formula & symmetry & case & theory & remark & result & expt. \\
\hline
TiVO3 & R-3 & neutral V vacancy, 40-atom cell, from the pure elements & GGA-PBE & not the ground state; doubtful & formation enthalpy 0.70 eV & - \\
NbWMo & No. 156 & Ti on the Nb site, 1/9 substitution & r²SCAN & - & substitution energy -0.06 eV & - \\
Co2NiSi6 & P-3m1 & - & PBE+SOC & - & mean density of states in a window of roughly ±0.4 eV centred on EF 0.243 states/eV per atom & - \\
KNbO3 & Pm & neutral Li interstitial, 30-atom cell, from the pure elements & MACE-MPA-0 (machine-learned potential) & - & formation enthalpy -0.91 eV & - \\
RbBH4 (rubidium borohydride) & - & (001)-oriented film, slab thickness of about 10 Å, indexed in the ordered cell, H atoms nearest the surface replaced with F & revPBE & - & CBM depth below vacuum 0.94 eV & - \\
Hf2ZrC3(001) surface & No. 71 & 14.6 Å thick layer & r²SCAN & - & vacuum work function 3.62 eV & - \\
AlBNAs & No. 8 & neutral H interstitial, -1.5% biaxial epitaxial strain on (10-10) (ordered-phase indexing), 36-atom simulation cell, elemental phases as reference & GGA-PBEsol & - & formation enthalpy 0.70 eV & - \\
CoAgAl & No. 107 & - & GGA-PBE & - & lattice constant a 2.921 Å; unit-cell edge length c 9.848 Å; crystallographic density Dx 7.660 g/cc; nearest-neighbor distance averaged over all atoms 2.518 Å; minimum atomic pair distance r_min 2.398 Å & - \\
Cu2InGaO4 & P-3m1 & Cl substituting for O (next to 1 Cu), 6.25% Cl & GGA-PBE & - & lattice constant a 3.230 Å; unit-cell edge length c 11.78 Å; mean dopant–nearest-neighbour distance 2.186 Å; atomic volume change ΔΩ/Ω0 3.470 % & - \\
ordered InSe0.5S0.5 & No. 8 & 2D sheet, 1-layer-thick film & r2SCAN+D3(BJ) & doubtful & CBM depth below vacuum 3.63 eV & - \\
GaNbO4 & C2/m & - & HSE06@PBE & - & calculated direct gap Eg,dir 5.843 eV & - \\
PbGeO4 & No. 31 & - & HSE06 & - & calculated band-gap energy 1.29 eV & - \\
YAl2Ge2 & No. 164 & - & GGA-PBEsol & - & mean density of states in a window of roughly ±0.4 eV centred on EF 0.312 states/eV per atom & - \\
ZrSi2 & Cmcm & - & r²SCAN & - & mean density of states in a window of roughly ±0.2 eV centred on EF 0.194 states/eV per atom & - \\
andalusite (Al2SiO5) & - & Sn on the Al site (6-fold site), 1/8 substitution & GGA-PBEsol & doubtful & total spin magnetic moment of the cell 0.497 Bohr magnetons; maximum spin magnetic moment on a single atom 0.184 Bohr magnetons & - \\
rutile-type silica(100) surface & - & 6.3 Å thick layer & RPBE & - & calculated direct gap Eg,dir 4.396 eV & bulk SiO2 (P42/mnm): optical gap = 8.75 eV (single crystal, 290 K, optical absorption threshold) \\
YAlPAs & No. 25 & - & GGA-PBEsol & - & calculated widest gap in the density of states around EF 0.476 eV; calculated electronic gap between occupied and empty levels 0.476 eV & - \\
GeSi2O6 & No. 21 & - & GGA-PBEsol & - & calculated band-gap energy 4.41 eV & - \\
KLaSiS4 & P21/m & Y substituting for La, 1 in 4 & PET-MAD-S 1.6 (machine-learned potential) & - & substitution energy 0.42 eV & - \\
HgZnS2O8 & No. 6 & - & SevenNet-l3i5 (machine-learned potential) & - & cell volume per atom 12.8 Å³/atom & - \\
Mo2SeTe3 & Pmn21 & sheet, 1 layer & rev-vdW-DF2 & doubtful & CBM depth below vacuum 3.85 eV & - \\
P2Se3 (diphosphorus triselenide) & No. 14 & 2D sheet, 3L & PBE+D4 & - & CBM depth below vacuum 3.72 eV & - \\
TiPtSi & F-43m & - & GGA-PBE & doubtful & orientationally averaged electronic relative permittivity εr,∞ 18.27; orientationally averaged refractive index in the long-wavelength limit 4.275 & - \\
ordered PdGe0.5Si0.5 & No. 31 & - & PET-OMAD-S (machine-learned potential) & - & formation energy -0.57 eV atom⁻¹ & - \\